How well do first-principles methods describe Lu6WO12 (R-3)?

Lattice constant c
- calculated, HSE06: 9.172 Å
- calculated, r2SCAN: 9.141 Å
- lab: 9.145 Å (powder)

Lattice constant a
- calculated, HSE06: 9.648 Å
- calculated, r2SCAN: 9.63 Å
- lab: 9.618 Å (powder)